Computed values

| compound | symmetry | case | functional | ionization energy [eV] | experimental value |
|---|---|---|---|---|---|
| monoclinic K3Ta2AsS11 | Cc | (110) surface, outermost layer 2 S, subsurface K, from the bulk band edges | r2SCAN meta-GGA | 5.85 | - |
| Sr3Se2S | Immm | (001) surface, ending in Se over Sr, from the bulk band edges | r2SCAN+rVV10 | 5.08 | - |
| Sr2MnSi2O7 melilite | - | (110) surface, outermost layer Sr, subsurface 2 O, from the bulk band edges | HSE06 hybrid DFT | 4.85 | - |
| Ba2CoB6O12 | R-3 | (01-12) surface, ending in O (out of BO) over Ba, B (out of BO) and O, from the bulk band edges | r2SCAN+U | 5.81 | - |
| tetragonal Ag2CuTaTe4 | P-42m | (110) surface, outermost layer a half layer of Ag2Te2, subsurface CuTaTe2, from the bulk band edges | HSE06 hybrid DFT | 4.63 | - |
| monoclinic Sb2Se3 (antimony triselenide) | P2_1/c | (11-2) surface, outermost layer Se, subsurface Se (out of SbSe), a half layer of Se, Sb (out of SbSe) and Sb, from the bulk band edges | r2SCAN+rVV10 | 5.74 | Sb2Se3 (orthorhombic, Pbnm setting, Pnma): ionisation energy = 5.13 eV ((100) face, XPS valence band edge and secondary electron cut-off) |
| SrLa3MgAlO8 | Amm2 | (100) surface, ending in half a plane of O over La2MgO2, from the bulk band edges | HSE06 hybrid DFT | 6.60 | - |
| tetragonal CuMg2AlSe4 | I-42m | (101) surface, outermost layer a half layer of Cu, subsurface Se, from the bulk band edges | r2SCAN meta-GGA | 5.43 | - |
| rhombohedral ScIn(BO3)2 | R-3 | (10-17) surface, outermost layer a half layer of InO2, subsurface BO, from the bulk band edges | HSE06 hybrid DFT | 8.32 | - |
| monoclinic CdSbS2Br | C2/m | (101) surface, outermost layer S, subsurface S and Br, from the bulk band edges | r2SCAN meta-GGA | 6.38 | - |
| LiLa2SbO6 | P21/c | (10-1) surface, ending in O over O, from the bulk band edges | HSE06 hybrid DFT | 7.11 | - |
| monoclinic MnO(SO4) | C2/c | (11-1) surface, outermost layer O, subsurface O and O, from the bulk band edges | r2SCAN+U | 8.53 | - |
| tetragonal Ag2CdGeS4 | I-42m | (101) surface, outermost layer a half layer of Cd, subsurface S, from the bulk band edges | HSE06 hybrid DFT | 6.13 | - |
| monoclinic ordered MgSnAs0.5P1.5 | C2 | (001) surface, outermost layer a half layer of As, subsurface Mg, from the bulk band edges | HSE06 hybrid DFT | 5.05 | - |
| monoclinic LiCrP2O7 (lithium chromium pyrophosphate) | P2_1 | (100) surface, outermost layer O, subsurface O, from the bulk band edges | HSE06 hybrid DFT | 9.08 | - |
| anti-ReO3 copper(I) nitride | - | (110) surface, outermost layer CuN, subsurface 2 Cu, from the bulk band edges | r2SCAN meta-GGA | 5.60 | - |
| K2SnCl4·H2O | Pnma | (011) surface, ending in K over ClH, from the bulk band edges | r2SCAN meta-GGA | 5.78 | - |
| Li3PO4 | Pnma | (310) surface, ending in 2 Li (out of Li6P2O4) over O, O, Li4P2O4 (out of Li6P2O4) and O, from the bulk band edges | HSE06 hybrid DFT | 7.24 | - |
| orthorhombic Zn2BeO3 | Imm2 | (010) surface, outermost layer Zn, subsurface O, from the bulk band edges | HSE06 hybrid DFT | 6.80 | - |
| orthorhombic YCrO3 (yttrium chromite) | Pnma | (121) surface, outermost layer O, subsurface 3 O, from the bulk band edges | HSE06 hybrid DFT | 6.70 | - |
| cubic PbTiO3 | Pm-3m | (310) surface, ending in half a plane of O over PbTiO, from the bulk band edges | r2SCAN meta-GGA | 5.43 | PbTiO3 (P4mm): ionisation energy = 6.9 eV (valence band maximum relative to vacuum) |
| Ba2SiP2 | P21/c | (001) surface, ending in Si over Ba, from the bulk band edges | HSE06 hybrid DFT | 3.04 | - |
| Mg5SeS4 | I4/mmm | (001) surface, ending in MgSe over MgS, from the bulk band edges | HSE06 hybrid DFT | 6.14 | - |
| monoclinic K3Zr(SO4)F5·H2O | P2_1/c | (010) surface, outermost layer O (out of SO2), subsurface H, O, SO (out of SO2), H, O, O, 2 K, F, K, ZrF2, F, F, F, F, ZrF2, K, F, 2 K, O, O, H and SO2, from the bulk band edges | HSE06 hybrid DFT | 8.53 | - |
| orthorhombic Ba4Ti3O10 | Fmm2 | (120) surface, outermost layer a half layer of O, subsurface BaO, Ti, a half layer of O, BaO, 2 O, Ti, a half layer of O and BaO, from the bulk band edges | HSE06 hybrid DFT | 5.96 | - |
| orthorhombic Sr3V2H2O5 | Immm | (103) surface, outermost layer H, subsurface Sr and VO, from the bulk band edges | HSE06 hybrid DFT | 4.63 | - |
| tetragonal CuAlGeS4 | I-4 | (001) surface, outermost layer a half layer of Ge, subsurface 2 S, from the bulk band edges | HSE06 hybrid DFT | 6.23 | - |
| AlGeO3 | P-31m | (11-20) surface, ending in 2 O over O, from the bulk band edges | r2SCAN meta-GGA | 8.55 | - |
| monoclinic Sr2In2O5 | C2/m | (20-1) surface, outermost layer a half layer of O, subsurface Sr, from the bulk band edges | HSE06 hybrid DFT | 4.00 | - |
| Mg3BiSb | P3m1 | (0001) surface, ending in half a plane of Mg over Sb, from the bulk band edges | r2SCAN+rVV10 | 3.72 | - |
| K2NaMoF6 | Fm-3m | (100) surface, ending in half a plane of K2F2 over NaMoF4, from the bulk band edges | r2SCAN+U | 4.32 | - |
| Ba4HfAs4 | P42/nmc | (210) surface, ending in Ba (out of BaAs) over As (out of BaAs), Ba (out of BaAs), As (out of BaAs), Ba (out of BaAs), Hf, As (out of BaAs) and BaAs, from the bulk band edges | HSE06 hybrid DFT | 3.17 | - |